| compound | symmetry | system | expt. | functional | remark | result |
|---|---|---|---|---|---|---|
| Zn₃InGaO₆ | R3m, no. 160 | - | - | HSEsol | - | calculated smallest direct gap 2.696 eV |
| delafossite LaCuO2 | R-3m | - | volume = 18.10 Å³/atom (diffraction) | r2SCAN meta-GGA | - | volume 18.1 Å³ per atom |
| TaWIr₆ | P6̄m2, no. 187 | - | - | HSE06 hybrid DFT | - | lowest optical phonon at the zone centre (negative if imaginary) 107.9 cm⁻¹ |
| CuAu₂In | P4/mmm, no. 123 | - | - | r2SCAN meta-GGA | - | density 13.98 g/cm³; mean distance to the nearest neighbour 2.848 Å; lattice constant a 4.204 Å; lattice constant c 3.844 Å; mean distance from the Cu site to its 12 nearest neighbours 2.890 Å |
| PtTi₂S₃Se₃ | P3m1, no. 156 | - | - | r²SCAN+rVV10 | doubtful: the gap is so narrow that the bands may be crossed or inverted | calculated smallest direct gap 0.314 eV |
| CaZn2In | Fm-3m | - | - | optB88-vdW | doubtful | mean Fermi velocity 10.49 10⁵ m/s |
| LaIrGa₃ | I4mm, no. 107 | - | - | MACE-MPA-0 (machine-learned potential) | - | bulk modulus 75 GPa |
| AuAlTe₂ | I4̄2d, no. 122 | keeping the AuGaTe₂ lattice | - | MACE-MPA-0 (machine-learned potential) | - | lowest optical phonon at the zone centre (negative if imaginary) 18.32 cm⁻¹ |
| boron(III) chloride (BCl₃) | P6₃/m, no. 176 | under 4 GPa | - | vdW-DF3-opt2 | without LO-TO splitting | highest zone-center phonon frequency 913 cm⁻¹ |
| MoPt2-type VPt₂ | - | (010) biaxial strain, ε = -2.25% | - | PET-OMAD-S (machine-learned potential) | - | energy relative to the unstrained cell 15.30 meV/atom; mean in-plane stress, positive in tension -8.127 GPa |
| platinum monoboride (PtB) | P6₃/mmc, no. 194 | - | - | SOGGA | - | calculated band gap 0.00 eV |
| ScSn₂ | Cmcm, no. 63 | - | - | PET-OMAD-S (machine-learned potential) | - | formation energy -0.57 eV per atom |
| Mg₅Ni | P4/mmm, no. 123 | - | - | r2SCAN meta-GGA | - | resistivity from phonons at 300 K (in the basal plane) 5.581 μΩ cm; resistivity from phonons at 300 K (along c) 6.480 μΩ cm; electron-phonon coupling constant λ 0.214; electrons' mean free path at 300 K 20.80 nm |
| Hg₄STe₃ | R3m, no. 160 | - | - | PET-OMat-S (machine-learned potential) | - | bulk modulus 35 GPa |
| Ag₅In | R32, no. 155 | - | - | PET-MAD-S 1.6 (machine-learned potential) | - | elastic constant C44 23.96 GPa; Poisson's ratio (Hill average) 0.344; longitudinal speed of sound in a polycrystal 3.375 km/s; transverse speed of sound in a polycrystal 1.644 km/s; elastic Debye temperature 209.5 K |
| V₄ZnC₂Sb | P6̄m2, no. 187 | - | - | DFT-LDA | - | density of states within about 0.2 eV of the Fermi level 0.766 states/eV per atom |